DFT results

Calculations on AgAuBi2Sr2 (P-4m2) (-2% strain applied along the [100] axis) with hybrid DFT (HSE06) yield an energy relative to the unstrained cell of 1.887 meV/atom and a uniaxial stress, positive in tension of -1.016 GPa.
Calculations on ordered Hf0.5Ti2.5Sn2 (P4/m) (+1.5% equibiaxial strain in (001), other strain components zero) with DFT-LDA yield a density of states within about 0.2 eV of the Fermi level of 1.028 states/eV per atom.
Calculations on calcium tungsten oxide (P2/c) with hybrid DFT (HSE06) yield a lattice constant a of 5.173 Å, a lattice constant b of 5.863 Å, a lattice constant c of 5.156 Å, a density of 6.123 g/cm³, a mean distance to the nearest neighbour of 1.910 Å and a β of the conventional cell of 92.94 °. Measurements on CaWO4 (scheelite, I41/a) find a density of 6 g/cm³ (approximate).
With WC, we obtain for holmium monoselenide (I4/mmm) a density of states within about 0.4 eV of the Fermi level of 0.507 states/eV per atom and a largest spin moment on one atom of 4.063 μB.
With DFT (PBEsol), we obtain for GeHf5Ni4 (P4/mmm) a density of 12.48 g/cm³, a mean distance to the nearest neighbour of 2.716 Å, a lattice constant a of 3.096 Å, a lattice constant c of 16.66 Å and a mean distance from the Ni site to its 8 nearest neighbours of 2.720 Å.
Calculations on AgAlTe4Zn2 (I-42m) with DFT (r2SCAN) yield a lattice constant a of 6.231 Å, a lattice constant c of 12.21 Å, a density of 5.435 g/cm³ and a mean distance to the nearest neighbour of 2.656 Å.
Calculations on gallium ferrite (P63/mmc) (90° magnetic spiral) with LDA+U yield a net magnetic moment of 0.00 μB/atom. Experimentally, FeGaO3 (orthorhombic Pc2_1n, Pna21) has a saturation moment per atom of 0.09 μB (ceramic, 5 K, vibrating sample magnetometry).
Calculations on Cd6MgS8Zn (P-42m) (pressurized to 1 GPa) with GLLB-SC yield a theoretical smallest direct gap of 2.869 eV.
With rSCAN, we obtain for Ag2Cu3PdSn6 (P3m1) (remark: doubtful: it includes the strain energy of another functional's geometry) a formation energy of -0.04 eV/atom.
Calculations on GaIn5N3Sb3 (Pmm2) with DFT (r2SCAN) yield a density of 6.308 g/cm³, a mean distance to the nearest neighbour of 2.356 Å, a lattice constant a of 3.546 Å, a lattice constant b of 4.206 Å, a lattice constant c of 18.55 Å and a mean distance from the N site to its 4 nearest neighbours of 2.208 Å.
Calculations on AsInS2 (R3m) with DFT-LDA (remark: doubtful: it relaxed to a cell whose proportions differ from the given one's by over 8%) yield a volume of 20.9 Å³/atom.
With AM05, we obtain for CuZr (Pm-3m) a density of states within about 0.2 eV of the Fermi level of 1.363 states/eV per atom and a mean Fermi velocity of 3.043 10⁵ m/s.